formula; space group; case; functional; remark; result; measured
Pb2CGe; R3m; -; DFT (PBE); doubtful: it includes the strain energy of another functional's geometry; formation energy 1.0 eV atom⁻¹; -
InGaAlP3; Imm2; (001) in-plane biaxial strain of +2%; MACE-MPA-0 (machine-learned potential); -; "elastic strain energy 5.965 meV/atom; average in-plane stress (σxx + σyy)/2 (tensile > 0) 2.061 GPa"; -
PbSnHfTiO6; F-43m; -; vdW-DF2; doubtful: it includes the strain energy of another functional's geometry; formation energy -2.6 eV atom⁻¹; -
stannite CZTSe; -; (100) biaxial strain, ε∥ = +1.5%, ε⊥ = 0; DFT (PBE); -; "mean NN distance 2.489 Å; shortest Zn–neighbor distance in the first coordination shell 2.533 Å; distance from Zn to its farthest first-shell neighbor 2.533 Å"; -
Al3P2As; Imm2; -; DFT-LDA; -; mean atomic volume 21 Å3/atom; -
trigonal tellurium; -; -; r²SCAN+D3(BJ); without LO-TO splitting; highest-frequency Γ mode without LO–TO splitting 138 cm^-1; highest zone-centre phonon 142 cm⁻¹ (Raman)
B2 ScAl; -; -; RPBE; -; "DOS within ~0.2 eV of EF 0.428 states/eV per atom; average band velocity magnitude at EF 4.603 10⁵ m/s; Hill shear modulus 39.87 GPa; polycrystalline Young's modulus (Hill) 101.3 GPa; C11 89.00 GPa; C12 65.67 GPa"; -
Au2ClI; Amm2; -; PBEsol+D3(BJ); -; theoretical bandgap energy 0.0 eV; -
TaHf2S4Se2; P-3m1; -; PET-OMat-S (machine-learned potential); doubtful: it includes the strain energy of another functional's geometry; formation energy -1.3 eV atom⁻¹; -
ErScC4; Pmmm; -; DFT (PBEsol); -; formation energy 0.0 eV atom⁻¹; -
HfGeO4; P-4m2; -; DFT (PBE); -; wavenumber of the lowest-lying optical phonon at the Brillouin zone centre (negative if imaginary) 30.71 cm^-1; -
B2NP; Cmm2; -; PBE+D3; -; theoretical lowest direct band-gap energy E_dir 1.051 eV; -
Mo4InSe8; F-43m; -; DFT (PBEsol); doubtful; "DOS within ~0.4 eV of EF 0.383 states/eV per atom; spin polarisation of the electronic states near the Fermi level -20.91 %"; -
ScCuTe2; P3m1; -; DFT (PBE); -; wavenumber of the lowest-lying optical phonon at the Brillouin zone centre (negative if imaginary) 66.72 cm^-1; -
yttrium tantalate (YTaO4); P-4m2; -; MACE-MPA-0 (machine-learned potential); -; formation energy -3.2 eV atom⁻¹; YTaO4 (M' monoclinic, P2/c): formation enthalpy -2067 kJ/mol (powder, 298 K, oxide melt solution calorimetry with literature oxide enthalpies)
Sc8AlInN10; P2/m; (001) in-plane biaxial strain of +3%; DFT (PBE); -; theoretical bandgap energy 0.3 eV; -